Simulation summary

alpha-quartz SiO2 [P3_221], +1% biaxial strain parallel to (0001)
functional: WC
mean atomic volume: 13 Å³/atom
observed: unstrained SiO2 (P3121): volume 12.58 Å³/atom (diffraction)